Ge2BiSb3Te8 (Pm), sheet, 1 layer; DFT (LDA) (remark: doubtful); ionization potential (IP): 5.40 eV
MgCd₅Se₆ (P3m1); HSE06@PBE; calculated largest gap near EF: 1.589 eV; calculated gap between the highest occupied and lowest unoccupied levels: 1.589 eV
GaAl2SbAs2 (I-4m2), (100) surface, 4.2 Å film; DFT (r2SCAN); avg. NN distance rNN: 2.433 Å; separation of the film's two opposite outermost atomic planes: 3.926 Å; shortest interatomic distance: 2.380 Å
fcc Ir (Fm-3m), (001) surface, 21.1 Å film; DFT-PBEsol; avg. NN distance rNN: 2.681 Å; separation of the film's two opposite outermost atomic planes: 18.99 Å; shortest interatomic distance: 2.638 Å
Li₂ClBr (P4/mmm), (110) surface, thickness t = 5.3 Å; DFT-PBEsol; calculated min. direct gap: 5.696 eV
Mg₂SnSiN₄ (I4̄), neutral nitrogen self-interstitial, supercell of 32 atoms; DFT (LDA); largest displacement magnitude among host-lattice atoms: 0.788 Å
PdSe2 (Pa-3), (010) surface, 9.4 Å film; DFT-PBE; workfunction: 4.85 eV; vs observed: PdSe2 (puckered pentagonal layered, Pbca): work function 4.88 eV (film, 20 layers, Kelvin probe force microscopy)
Ba2Ag2PBi (P-6m2); PBE+D3 (remark: doubtful); density of electronic states g(E) within roughly 0.2 eV on either side of the Fermi level: 0.090 states/eV per atom
Cd₂SiGeAs₄ (I4̄); HSE06@PBE; calculated bandgap: 0.86 eV
TaAs (I4₁md), (110) surface, thickness t = 4.9 Å; hybrid DFT (HSE06); workfunction: 4.63 eV
TiFe (Pm3̄m), (110) surface, thickness t = 12.4 Å; WC (remark: doubtful: it includes the strain energy of another functional's geometry); γ_surf: 2.81 J m⁻²
LaPdPt₄ (Cmmm); DFT-PBEsol; calculated bandgap: 0.00 eV
zinc-blende InSb (F-43m), (110) surface, 9.4 Å film; DFT-PBE; calculated bandgap: 0.70 eV; vs observed: bulk InSb (zincblende, F-43m): band gap 0.18 eV (298 K)
MgMn₂O₄ (I4₁/a); DFT-PBEsol (remark: not the ground state); highest spin magnetic moment among all atomic sites: 3.622 Bohr magnetons
H₃OF (Pnma), two-dimensional crystal, layer number N = 1; PBE+D3(BJ); formation energy from the elements: -1.34 eV per atom
HfCoSi (F-43m); PET-OMat-S (machine-learned potential); isotropic aggregate VP: 4.904 km s⁻¹; transverse wave speed cT in a polycrystalline solid: 2.485 km s⁻¹; Debye temperature from elastic constants: 328.3 K
Nb3Rh (Pm-3n), neutral Rh vacancy, 32-atom cell, Rh-rich; DFT-PBEsol; E_form: 4.58 eV
ZrTi₂C₃ (P3̄m1), neutral zirconium vacancy, supercell of 24 atoms; DFT-PBE; density of electronic states g(E) within roughly 0.4 eV on either side of the Fermi level: 0.303 states/eV per atom
Ni (Fm-3m), (111) surface, 8.1 Å film; DFT-PBE; avg. NN distance rNN: 2.466 Å; separation of the film's two opposite outermost atomic planes: 6.034 Å; shortest interatomic distance: 2.466 Å
CsCu2Br3 (Cmcm), neutral Cu-on-Br antisite (4-fold site), 24-atom cell; DFT-PBE; calculated largest gap near EF: 1.895 eV; calculated gap between the highest occupied and lowest unoccupied levels: 1.895 eV; vs observed: undoped CsCu2Br3 (Cmcm): optical gap 3.89 eV (powder, photoluminescence excitation peak at room temperature)
NbReSi (P6̄2m), (101̄0) surface, thickness t = 11.8 Å; DFT-PBEsol; avg. NN distance rNN: 2.507 Å; separation of the film's two opposite outermost atomic planes: 10.23 Å; shortest interatomic distance: 2.352 Å
LiFeAs (P4/nmm), (100) surface, 9.3 Å film; r2SCAN+rVV10 (remark: doubtful); density of electronic states g(E) within roughly 0.2 eV on either side of the Fermi level: 0.781 states/eV per atom
Pt₄SSe₇ (Pm); optB88-vdW; density of electronic states g(E) within roughly 0.4 eV on either side of the Fermi level: 0.234 states/eV per atom
InAlN₂ (P3m1), (112̄0) surface, thickness t = 9.8 Å; TPSS (remark: doubtful: it includes the strain energy of another functional's geometry); γ_surf: 1.34 J m⁻²
TiTaSi4 (C2/m), (100) surface, 20.4 Å film; DFT (LDA); density of electronic states g(E) within roughly 0.2 eV on either side of the Fermi level: 0.535 states/eV per atom
MgCdAsCl (P3m1), (112̄0) surface, thickness t = 4.4 Å; DFT (r2SCAN); avg. NN distance rNN: 2.464 Å; separation of the film's two opposite outermost atomic planes: 3.173 Å; shortest interatomic distance: 2.463 Å
Ta₂NbCN₂ (Amm2); MACE-MPA-0 (machine-learned potential); cell volume per atom: 11.6 Å^3/atom
PtCoO2 (R-3m); DFT-PBE; lattice parameter a: 2.853 Å; cell parameter along the c axis: 17.93 Å; vs observed: a = 2.82, c = 17.8 Å (delafossite)
In₂PAs (R3m), (112̄0) surface, thickness t = 6.3 Å; PBE+D3(BJ) (remark: doubtful: it includes the strain energy of another functional's geometry); γ_surf: 0.77 J m⁻²
ReSi (P213), (001) surface, 4.8 Å film; r2SCAN+rVV10 (remark: doubtful: it includes the strain energy of another functional's geometry); γ_surf: 2.31 J m⁻²
InTiF4 (P-43m); DFT-PBE; formation energy from the elements: -2.64 eV per atom
SrCaMg₂O₈ (P1̄); DFT-PBE; directionally averaged hole effective mass (harmonic mean): 1.408 m0